Simulation summary

| crystal | symmetry | theory | result | lab value |
|---|---|---|---|---|
| cubic Laves phase ZrIr2 | - | r²SCAN | G 135 GPa; E 346 GPa | - |
| tetradymite-type Sb2Te2Se | - | r2SCAN+rVV10 | G 20 GPa; E 49 GPa | - |
| D019 Mn3Ga | P63/mmc | r²SCAN | density ρ 6.70 g/cm³; energy relative to competing phases 19 meV/atom; cohesive energy of the solid 3.28 eV/atom; density of states at the Fermi level 0.59 per eV per atom | Mn3Ga (tetragonal, I4/mmm): density 7184 kg/m³ (300 K, from X-ray cell) |
| Ga2AlN3 | Cmc21 | HSE | calculated direct band gap 4.02 eV | Ga2AlN3 (alloy, P63mc): band gap 4.09 eV (film, photoluminescence peak) |